Formula	Symmetry	Case	Functional	Volume [Å³ per atom]	experimental value
monoclinic intermetallic W3Re	P2/m	+1% equibiaxial strain in (001)	DFT (PBEsol)	15.6	-
orthorhombic Sr2CdWO6 (strontium cadmium tungsten oxide)	Pmmn	-	DFT (PBEsol)	13.9	-
orthorhombic ZrW2TiSi4 (zirconium tungsten titanium silicide)	Pmm2	-	r2SCAN meta-GGA	15.6	-
CdCu2	I4/mmm	-	r2SCAN meta-GGA	14.3	-
monoclinic Mg2SnGeN4	Pc	[001] axis strained uniaxially by +2%	DFT (PBEsol)	12.9	-
MgFeF5	C2/c	-	PBE+U	12.8	-
hexagonal intermetallic ThAl2	P6/mmm	[0001] axis strained uniaxially by +2.4%	r2SCAN meta-GGA	23.7	unstrained ThAl2 (P6/mmm): volume = 23.13 Å³/atom (diffraction)
orthorhombic WGePt	Amm2	-	r2SCAN meta-GGA	15.7	-
orthorhombic BiSbS3	Immm	at a pressure of 4 GPa	rev-vdW-DF2	22.8	-
CsRbPtCl6	F-43m	at 4.5 GPa	DFT (PBE)	24.9	-
rhombohedral CaGa2Sb2 (calcium gallium antimonide)	R-3m	-	DFT (PBE)	28.8	-
AuAg2In2	Aea2	at 2 GPa	DFT (PBEsol)	20.1	-
tetragonal Ba2RuNbO6 (barium ruthenium niobium oxide)	P4/mmm	at a pressure of 7.5 GPa	r2SCAN meta-GGA	12.9	-
monoclinic PtIr3GeSi3	Pm	[010] axis strained uniaxially by +0.8%	MACE-MPA-0 (machine-learned potential)	15.1	-
orthorhombic intermetallic NbRuCo2	Pmm2	[100] axis strained uniaxially by +1%	DFT (PBE)	13.0	-
monoclinic SnGe3SeTe3	Cm	-2% equibiaxial strain in (001)	SevenNet-0 (machine-learned potential)	28.0	-
tetragonal In4AlAs5 (indium aluminum arsenide)	I-4m2	[100] axis strained uniaxially by -2.4%	optB88-vdW	27.8	-
Ta3IrNi2	Pmma	-	DFT (PBE)	15.0	-
wurtzite SiGe	P6_3mc	-	DFT (PBEsol)	21.5	-
rhombohedral SnGeSi6	R3m	+3.6% equibiaxial strain in (0001)	DFT (PBEsol)	23.2	-
orthorhombic Cs2Ag8Te3Se3	Pmm2	-	DFT (PBEsol)	26.1	-
hexagonal intermetallic RhPtCu6	P-6m2	+1% equibiaxial strain in (10-10)	DFT (PBE)	13.0	-
CoP	Pnma	-	r2SCAN meta-GGA	11.2	volume = 11.66 Å³/atom (diffraction)
monoclinic InCu7O4 (indium copper oxide)	P2/m	-1.5% equibiaxial strain in (100)	DFT (PBE)	14.7	-